Simulation summary

formula; symmetry; case; functional; remark; result; experimental value
intermetallic MnGa4; Im-3m; neutral native Mn interstitial, 30-atom host supercell; TPSS; doubtful; "density of states N(E) averaged over approximately E_F ± 0.4 eV 0.372 states/eV per atom; electron spin polarization in an energy window around E_F -17.35 %; total magnetic moment per cell 1.52 μB; maximum site-projected spin moment 1.920 μB"; -
C1 Ge1 Si2; P3m1; -; rev-vdW-DF2; -; density of states N(E) averaged over approximately E_F ± 0.4 eV 0.214 states/eV per atom; -
intermetallic Li2In5Ag; I4/mmm; -; optB88-vdW; -; density of states N(E) averaged over approximately E_F ± 0.4 eV 0.354 states/eV per atom; -
intermetallic Zr2Ga; I4/mcm; -; r2SCAN; -; density of states N(E) averaged over approximately E_F ± 0.4 eV 0.918 states/eV per atom; -
WVSe4 (tungsten vanadium selenide); P-6m2; -; LDA; -; "density of states N(E) averaged over approximately E_F ± 0.4 eV 0.334 states/eV per atom; electron spin polarization in an energy window around E_F -15.67 %; maximum site-projected spin moment 0.852 μB"; -
marcasite-type CrSb2; -; -; vdW-DF-cx; not the ground state; "density of states N(E) averaged over approximately E_F ± 0.4 eV 0.501 states/eV per atom; electron spin polarization in an energy window around E_F -9.79 %; maximum site-projected spin moment 2.948 μB"; ordered moment 1.9 μB (orthorhombic marcasite, for Cr, neutron diffraction)
beta-Nb2N; P-31m; Nb-site Ta, Ta doping level: 16.7%; PBE; -; density of states N(E) averaged over approximately E_F ± 0.4 eV 0.406 states/eV per atom; -
HfTa2C3 (hafnium tantalum carbide); P-3m1; -; LDA; -; density of states N(E) averaged over approximately E_F ± 0.4 eV 0.274 states/eV per atom; -
PtNiSi2 (platinum nickel silicide); Pmn21; Ni-site Fe, Fe doping level: 12.5%; LDA; -; density of states N(E) averaged over approximately E_F ± 0.4 eV 0.300 states/eV per atom; -
B3 N2 P1; P3m1; N-site O (site 1 of 2), O doping level: 25%; PBE; -; density of states N(E) averaged over approximately E_F ± 0.4 eV 0.065 states/eV per atom; -
intermetallic Fe7Ni; Cmmm; -; r2SCAN; -; "density of states N(E) averaged over approximately E_F ± 0.4 eV 0.507 states/eV per atom; electron spin polarization in an energy window around E_F -42.77 %; maximum site-projected spin moment 2.832 μB"; -
AuInO2; R-3m; N substituting for O, 25% N; LDA; -; density of states N(E) averaged over approximately E_F ± 0.4 eV 0.459 states/eV per atom; -
intermetallic Nb3Ga2; P4/mbm; Ga-site Si, Si doping level: 25%; r2SCAN; -; density of states N(E) averaged over approximately E_F ± 0.4 eV 0.360 states/eV per atom; -
antiperovskite La3InN; -; neutral vacant N site, 40-atom host supercell; r2SCAN; -; density of states N(E) averaged over approximately E_F ± 0.4 eV 0.591 states/eV per atom; -
rock-salt YSb; -; -; r2SCAN+rVV10; -; density of states N(E) averaged over approximately E_F ± 0.4 eV 0.125 states/eV per atom; -
rock-salt InN; -; -; r2SCAN; -; density of states N(E) averaged over approximately E_F ± 0.4 eV 0.012 states/eV per atom; -
NbCo2; Fd-3m; neutral Nb vacancy, 24-atom cell; RPBE; -; "density of states N(E) averaged over approximately E_F ± 0.4 eV 1.424 states/eV per atom; electron spin polarization in an energy window around E_F -4.17 %; total magnetic moment per cell 1.615 μB; maximum site-projected spin moment 0.186 μB"; -
HfZrVSe6; -; sheet; PBE; -; "density of states N(E) averaged over approximately E_F ± 0.4 eV 0.441 states/eV per atom; electron spin polarization in an energy window around E_F 73.36 %; maximum site-projected spin moment 1.188 μB; mixing energy relative to isostructural Hf2VSe6 and Zr2VSe6 sheets -0.022 meV per atom"; -
Ge1 Si1 W1; I4mm; neutral vacant Si site, 27-atom host supercell; LDA; -; density of states N(E) averaged over approximately E_F ± 0.4 eV 0.355 states/eV per atom; -
C1 Si5; P3m1; -; LDA; -; density of states N(E) averaged over approximately E_F ± 0.4 eV 0.136 states/eV per atom; -
ordered InP0.5Sb0.5; R3m; In-site Sn (next to 1 P and 3 Sb), Sn doping level: 12.5%; PBEsol; -; density of states N(E) averaged over approximately E_F ± 0.4 eV 0.173 states/eV per atom; -
La2Al2I; P63/mmc; neutral La-on-Al antisite, 30-atom cell; r2SCAN; -; density of states N(E) averaged over approximately E_F ± 0.4 eV 0.449 states/eV per atom; -
As1 In3 N1 Sb1; P3m1; As-site Si, 1 out of 4; r2SCAN; doubtful; density of states N(E) averaged over approximately E_F ± 0.4 eV 0.217 states/eV per atom; -
intermetallic RhCo2; P-6m2; Co-site Au (site 3 of 5), Au doping level: 12.5%; vdW-DF-C09; -; "density of states N(E) averaged over approximately E_F ± 0.4 eV 1.171 states/eV per atom; electron spin polarization in an energy window around E_F -28.44 %; total magnetic moment per cell 14.79 μB; maximum site-projected spin moment 1.883 μB"; -